Calculated properties

crystal & space group & case & method & remark & result & measured \\
\hline
SrV2PdSe8 & P-3, no. 147 & - & r2SCAN & without LO-TO splitting & highest Γ-point phonon frequency 397 cm⁻¹ & - \\
Pd3Si & Pm-3m, no. 221 & - & HISS & - & atomic volume 14 Å3/atom & - \\
CrFePt2Pd2Cu2 & C222, no. 21 & - & LDA & not the ground state & DOS within ~0.4 eV of E_F 0.865 states/eV per atom; spin polarization near the Fermi level 16.96 %; maximum site-projected spin moment 3.069 Bohr magnetons & - \\
AuPbAsO4 & P-1 & - & r2SCAN+rVV10 & - & theoretical E_g 2.5 eV & - \\
wurtzite CdTe & P63mc & - & r2SCAN & - & atomic volume 35 Å3/atom & CdTe (F-43m): volume 34.01 Å³/atom (diffraction) \\
La2Co5NiCu4 & Cmmm, no. 65 & - & HSE06 & doubtful: it includes the strain energy of another functional's geometry & heat of formation -0.2 eV/atom & - \\
NiAl & Imma, no. 74 & - & PBEsol & - & a-axis lattice constant 3.417 Å; length of lattice vector b 3.513 Å; lattice parameter c 7.900 Å; theoretical density 6.000 g/cm³; average nearest-neighbour interatomic distance 2.451 Å & NiAl (Pm-3m): density 5.86 g/cm³ \\
Mg2ZnCd3Se6 & P1, no. 1 & - & r2SCAN & - & hole conductivity effective mass (directional harmonic mean) 0.451 m_e; Voigt–Reuss–Hill shear modulus 17.39 GPa; Hill-averaged Young's modulus 46.97 GPa; ω_max(Γ) of the simulation cell 285.6 cm⁻¹; energy relative to the composition-weighted average of MgZn2Se3 and MgCd2Se3 in their Cmc21 forms 3.223 meV/atom; isotropic Poisson ratio (VRH) 0.351 & - \\
BeO2 & Pa-3, no. 205 & - & r2SCAN+D3(BJ)-ATM & - & atomic volume 6 Å3/atom & - \\
Sc3AuZn3Si2 & P-62m & - & PET-MAD-S 1.6 (machine-learned potential) & - & second-order elastic constant C44 77.17 GPa; isotropic Poisson ratio (VRH) 0.246; polycrystalline longitudinal sound velocity 5.318 km/s; polycrystalline shear wave velocity 3.088 km/s; Debye temperature (elastic) 397.5 K & - \\
Lu3LiAl2 & P4/mmm, no. 123 & - & r2SCAN & - & theoretical E_g 0.0 eV & - \\
RuPb2 & I4/mcm & at 3 GPa & r2SCAN & - & ΔV/V -2.710 % & - \\
Ag3SbO4 & P-43n, no. 218 & - & optB88-vdW & - & DOS within ~0.4 eV of E_F 0.413 states/eV per atom & - \\
AuIn5 & P4/mmm, no. 123 & - & HSE06 & - & theoretical E_g 0.0 eV & - \\
La2CuAsS5 & Ima2, no. 46 & - & r2SCAN & - & heat of formation -1.5 eV/atom & - \\
VTaCSe2 & P3m1, no. 156 & - & vdW-DF-C09 & - & DOS within ~0.2 eV of E_F 0.224 states/eV per atom & - \\
VAgZn2 & P4/mmm, no. 123 & in the unit cell of VAgAl2 & HISS+SOC & - & DOS within ~0.2 eV of E_F 0.271 states/eV per atom; average v_F 6.095 10⁵ m/s & - \\
CaH2S2 & P-3m1 & - & HSE06+BSE & - & binding energy of the lowest zero-momentum exciton 0.806 eV; optical gap (lowest bright exciton) 4.349 eV; index of refraction n at a wavelength of 589 nm accounting for electron-hole attraction 2.081 & - \\
BeInAlSe2S2 & C2 & - & MACE-MPA-0 (machine-learned potential) & - & Voigt–Reuss–Hill shear modulus 24.21 GPa; Hill-averaged Young's modulus 62.01 GPa; ω_max(Γ) of the simulation cell 494.6 cm⁻¹; energy relative to the composition-weighted average of BeInAlSe4 and BeInAlS4 in their I-4 forms 12.12 meV/atom; isotropic Poisson ratio (VRH) 0.281; polycrystalline longitudinal sound velocity 4.567 km/s & - \\
Na2HgSiSe4 & I-42m, no. 121 & - & HISS & - & lowest zone-center optical phonon frequency (negative if imaginary) 38.14 cm⁻¹ & - \\
t-LaVO4 & - & - & PBEsol & - & atomic volume 15 Å3/atom & LaVO4 (P21/c): volume 13.90 Å³/atom (293 K, diffraction) \\
Ga4SnSb2Te & I-42m, no. 121 & - & PBEsol & - & lowest zone-center optical phonon frequency (negative if imaginary) 47.83 cm⁻¹; Tr(κ_L)/3 at 300 K 12.11 W m⁻¹ K⁻¹; κ_lat ⊥ c at 300 K 12.42 W m⁻¹ K⁻¹; direction-averaged lattice contribution to the thermal conductivity at 300 K with every element isotopically pure 12.30 W m⁻¹ K⁻¹ & - \\
Y2SnS4 & C2/m & - & PBEsol & - & lowest zone-center optical phonon frequency (negative if imaginary) 46.49 cm⁻¹; direction-averaged optical dielectric constant 8.265; polarization-averaged long-wavelength refractive index 2.875 & - \\
beta-PbO & Pbcm & - & HSE06 & - & theoretical E_g 3.0 eV & band gap 2.5 eV (orthorhombic beta) \\